Calculated properties

PtSn₄ (Ccce), (001) surface plane, 6.4 Å thick layer
functional: DFT (PBE)
work function φ: 4.19 eV
observed: PtSn4 (orthorhombic PtSn4, Ccce): work function = 4.7 eV (film, (010) face, photoemission secondary electron cut-off)